DFT results

AuCuNi3Sn2 (P1), neutral Sn-on-Au antisite, 35-atom cell
functional: r2SCAN+SOC
density of electronic states g(E) within roughly 0.4 eV on either side of the Fermi level: 0.623 states/eV per atom

Ga3PdSn (010) surface (P2_1/m), 7.8 Å thick
functional: r2SCAN+SOC
remark: doubtful: it includes the strain energy of another functional's geometry
surface energy: 0.69 J/m^2

CrGa6Ti (P4/mmm)
functional: DFT-PBEsol
density of electronic states g(E) within roughly 0.4 eV on either side of the Fermi level: 0.400 states/eV per atom
DOS spin polarization near EF: 3.48 %
largest on-site spin moment: 1.908 μB

Ag3HfS4 (P-43m), vanadium incorporated on the Hf sublattice, on 1 of 4 sublattice sites
functional: DFT (r2SCAN)
lattice constant a: 6.073 Å
average of the 4 shortest interatomic distances from the doping site: 2.212 Å
lattice volume change on a per-atom basis: -1.728 %

Cr2O6ScV (R3)
functional: PBEsol+DMFT
largest screened d-shell local moment in the paramagnetic phase: 2.890 μB
largest instantaneous d-shell magnetic moment: 3.035 μB

GePt7 (Fm-3m), neutral missing Pt atom (next to 2 Ge and 10 Pt), 32-atom host supercell, Ge-rich regime
functional: DFT (r2SCAN)
formation energy E_f: 0.25 eV

Ag5Al2 (R-3m)
functional: N12
remark: doubtful: it includes the strain energy of another functional's geometry
heat of formation: -0.02 eV atom⁻¹

N3Zr4 (R3m), neutral missing N atom (site 3 of 3), 28 atoms/cell
functional: DFT-PBEsol
density of electronic states g(E) within roughly 0.4 eV on either side of the Fermi level: 0.494 states/eV per atom

AsCuO2 (P-1), freestanding sheet, 2L
functional: rVV10
mean nearest-neighbour distance: 1.844 Å
z_max − z_min of the atomic positions: 5.414 Å
average interlayer spacing: 3.846 Å

AuRh3Y2 (R-3m), neutral Y on the Rh site, 24 atoms/cell
functional: r2SCAN+SOC
density of electronic states g(E) within roughly 0.4 eV on either side of the Fermi level: 0.729 states/eV per atom

B2Nb (P-3m1), Ge incorporated on the Nb sublattice, on 1 of 18 sublattice sites
functional: SevenNet-l3i5 (machine-learned potential)
substitution energy: 4.42 eV

Mg3Y3Au2Cu (P31m), neutral Mg-on-Y antisite, 27-atom cell
functional: DFT (r2SCAN)
average outward movement of the atoms coordinating the defect site: -0.041 Å
largest displacement of a host atom: 0.092 Å

AlCo4Ge4Si3 (I-42m)
functional: PET-OMat-S (machine-learned potential)
heat of formation: -0.28 eV atom⁻¹

Ba3HfP6Zr2 (C2/m)
functional: DFT-PBEsol
mean atomic volume: 23.7 Å³/atom

Rh5Ta4 (100) surface (I4/mmm), 12.6 Å thick
functional: hybrid DFT (HSE06)
remark: doubtful: it includes the strain energy of another functional's geometry
surface energy: 2.77 J/m^2

Ir3VY2 (R-3m)
functional: mBEEF
density of electronic states g(E) within roughly 0.4 eV on either side of the Fermi level: 0.566 states/eV per atom

In2Po5 (C2/m), freestanding sheet, 2L
functional: HSE06+D3
mean nearest-neighbour distance: 2.908 Å
z_max − z_min of the atomic positions: 11.21 Å
average interlayer spacing: 6.921 Å

Mg2O7V2 (110) surface (C2/m), 15.1 Å thick
functional: MS1
ionization potential: 7.63 eV

HgMgTe3Zn (010) surface (Cm), 8.9 Å thick
functional: HSEsol
ionization potential: 5.86 eV

NbRu2Ta2W (100) surface (Cmmm), 4.4 Å thick
functional: hybrid DFT (HSE06)
electron work function: 4.42 eV

AlAs4In5Sb2 (Pm)
functional: DFT (r2SCAN)
ρ: 5.327 g/cc
mean nearest-neighbour distance: 2.619 Å
lattice constant a: 7.594 Å
b: 4.382 Å
c: 10.72 Å
angle β between the conventional lattice vectors a and c: 90.01 deg

AgInTe4 (P-1)
functional: DFT-PBEsol
compression modulus: 48 GPa

tetragonal O3SrTi
functional: mBEEF
electron effective mass: 0.64 m₀
lab value: electron mass = 1.5 m_e (single crystal, quantum oscillations)

F6HfMn (Fm-3m)
functional: PBEsol+SOC
largest on-site spin moment: 4.580 μB
magnitude of the largest atomic orbital magnetic moment: 0.004 μB

Ba3CaN2Sb2Zn2 (Pm)
functional: DFT (r2SCAN)
heat of formation: -0.91 eV atom⁻¹

CaGeNi (100) surface (P4/nmm), 12.4 Å thick
functional: DFT (LDA)
density of electronic states g(E) within roughly 0.2 eV on either side of the Fermi level: 0.716 states/eV per atom

Sr2Ag (Pnma), (001) surface, 11.1 Å film
functional: DFT-PBEsol
calculated E_gap: 0.00 eV

cubic Laves phase Co2Ta, Ru incorporated on the Co sublattice, on 1 of 16 sublattice sites
functional: DFT (r2SCAN)
density of electronic states g(E) within roughly 0.4 eV on either side of the Fermi level: 1.014 states/eV per atom
DOS spin polarization near EF: 2.16 %
net magnetic moment of the simulation cell (spin only): 24.25 μB
largest on-site spin moment: 1.589 μB

Pd2CuIn (P3m1)
functional: DFT-PBEsol
calculated E_gap: 0.00 eV

HfGe2 (Cmcm), (100) surface, 5.7 Å film
functional: DFT (r2SCAN)
density of electronic states g(E) within roughly 0.2 eV on either side of the Fermi level: 0.728 states/eV per atom

γ-Ti3O5 (C2/c)
functional: DFT-PBEsol
density of electronic states g(E) within roughly 0.4 eV on either side of the Fermi level: 0.698 states/eV per atom

Al4CO4 (Cmc21), Br substituting for C, 1 in 6
functional: DFT-PBEsol
substitution energy: 4.44 eV